Calculated properties

DFT (PBEsol) run on NaAgGa2S4 in I-42m, #121 finished: shear modulus (Hill average) = 17.31 GPa, Young's modulus (Hill average) = 47.18 GPa, elastic constant C11 = 67.15 GPa, elastic constant C12 = 53.64 GPa, elastic constant C13 = 45.51 GPa
HSE06+D3(BJ) run on sulfurous anhydride in P42/mbc, #135 finished: volume = 14.0 Å³ per atom [experiment: SO2 (Aea2): volume = 18.45 Å³/atom (143 K, diffraction)]